First-principles data

## 2H β-gallium monoselenide, temperature: 300, bands: hse06, carriers: holes, doping: 19
r²SCAN's bands fitted to HSE06's (with spin-orbit coupling) results
energy gap Eg of the band structure used, at the HSE06+SOC level: 1.86 eV

## HfZrN2 (R-3m)
r²SCAN results
G-modulus: 160 GPa
modulus of elasticity in tension: 400 GPa

## Cu₂ZnSnTe₂Se₂ (101) (P1, No. 1)
r²SCAN results
surface energy per unit area: 0.37 J m-2

## Zr₉Cr₄Fe (P6₃/mmc, No. 194)
r²SCAN results
bulk modulus: 91 GPa

## YMgIr (Pnma, No. 62)
r²SCAN results
bulk modulus: 100 GPa

## CuMnVO₄ (Cmcm, No. 63)
r²SCAN+U results
bulk modulus: 122 GPa

## BaAgSeF (P4/nmm, No. 129)
r²SCAN results
density: 6.34 g/cc
signed distance to the hull of all other phases (positive above): -54 meV per atom
cohesive energy Ec: 4.35 eV atom⁻¹

## SrCu₉Ge₄ (I4/mcm, No. 140)
r²SCAN, from the optical spectrum results
ωp,intra: 3.40 eV

## γ-TiCu (P4/nmm)
r²SCAN results
electrical resistivity of a square nanowire 8 nm wide at 300 K (r2SCAN, with any SOC correction): 27.3 μΩ cm
τ_Drude (300 K, r2SCAN, SOC-corrected where applicable): 14.1 fs
phonon contribution to the electrical resistivity at 77 K (Ziman formula): 2.31 μΩ cm
plasma frequency ωp (r²SCAN, with any spin-orbit correction): 4.32 eV
d ln ρe-ph/dT at T = 300 K (r2SCAN, SOC-corrected where applicable): 0.380 % per K
r2SCAN electrical resistivity anisotropy ratio (max/min, including any SOC correction): 1.57

## La₂PI₂ (P3̄m1, No. 164)
rev-vdW-DF2 results
magnetic moment per atom: 0.00 μ_B/atom

## Ba₃NF₃ (P2₁/m, No. 11)
Boltzmann equation in the hybrid HSE06 results
mean ratio of phonon linewidth to phonon frequency at 300 K from the Boltzmann equation with HSE06 force constants: 9.90 %

## La2IrAu (P21/m)
r²SCAN results
magnetic moment per atom: 0.00 μ_B/atom

## CsHf₂Te₆ (Immm, No. 71)
Meep, on r²SCAN+rVV10 results
WGP ER (λ = 365 nm): 26.5 dB
365 nm transmittance as a wire-grid polarizer: 66 %

## Cu2CdSnTe2Se2 (Fmm2)
HSE06 results
calculated Eg^dir: 0.49 eV
bandgap calculated with spin–orbit coupling (SOC): 0.37 eV

## tetragonal lanthanum oxide fluoride
r²SCAN results
volume per atom: 16.1 Å^3/atom
lab value: volume = 16.32 Å³/atom (diffraction)

## RaNiO₂ (Cmcm, No. 63)
r²SCAN+U results
density: 7.87 g/cc
signed distance to the hull of all other phases (positive above): -1 meV per atom